Formula, Symmetry, Case, Functional, Remark, Result, measured
ordered Ga0.5Al0.5P, P3m1, "(11-20) face, 9.7-Å-thick slab", revPBE+D3(BJ), doubtful: it includes the strain energy of another functional's geometry, surface energy 1.11 J/m2, -
Ti2SnO6, C222, -, PBEsol, -, volume 20.9 Å³/atom, -
wurtzite magnesium telluride, -, "(11-20) face, 11.5-Å-thick slab", HSE06@PBE, -, calculated smallest direct gap 3.345 eV, "bulk MgTe (β, wurtzite, P63mc): band gap = 3.49 eV (direct)"
ordered In0.5Ga0.5S, P-6m2, "Cd(In) center, Cd doping level: 12.5%", PBE+D3(BJ), -, lattice constant a 3.747 Å; lattice constant c 15.45 Å; mean distance from the doped site to its 4 nearest neighbours 2.574 Å; change in volume per atom -1.109 %, -
HfSn2S6, -, freestanding sheet, PBEsol, -, hole mass (harmonic mean over directions) 0.402 m_e, -
HfWO4, Pmn21, -, r2SCAN, -, density of states within about 0.4 eV of the Fermi level 0.338 states/eV per atom, -
HfZr2N3, Immm, "(001) face, 4.8-Å-thick slab", PBE, -, density of states within about 0.2 eV of the Fermi level 0.613 states/eV per atom, -
rutile germania, -, -, PBEsol, -, volume 9.4 Å³/atom, volume = 9.26 Å³/atom (diffraction)